Computed values

formula	space group	experiment	functional	atomic volume [Å^3/atom]
Ti₄CoRh	P4/mmm	-	r²SCAN	15
pyrochlore-type scandium disilicate	-	Sc2Si2O7 (C2/m): volume = 11.47 Å³/atom (diffraction)	GGA-PBEsol	9
La₂Fe₂Al₂C	C2/m	-	r²SCAN	19
K₂TiBrCl₅	I4mm	-	HSE	28
NbRu₂Li	Fm-3m	-	GGA-PBEsol	14
Rb₃SF	Pm-3m	-	GGA-PBEsol	29
Hf₂RuSi₂	P4/mbm	-	MACE-MPA-0 (machine-learned potential)	16
Mn₂AgAuCu₂Al₂	P-4m2	-	GGA-PBEsol	14
Na₂Ba₆PN	P-3m1	-	PET-OMat-S (machine-learned potential)	49
VSnS4	Imma	-	GGA-PBEsol	21
Ga4AlP4Sb	Cm	-	GGA-PBEsol	22
LiBaNb2O6	P4/mmm	-	SevenNet-l3i5 (machine-learned potential)	14
InAl2N3	Cc	-	r²SCAN+D3(BJ)	12
La₂InGe₂	P4/mbm	-	r²SCAN	27
Ti₃Nb₃Ge₂Si	P-62m	-	PET-OMAD-S (machine-learned potential)	16
Ga₄Se₄TeS	Pmm2	-	PET-OMat-S+D3(BJ) (machine-learned potential)	28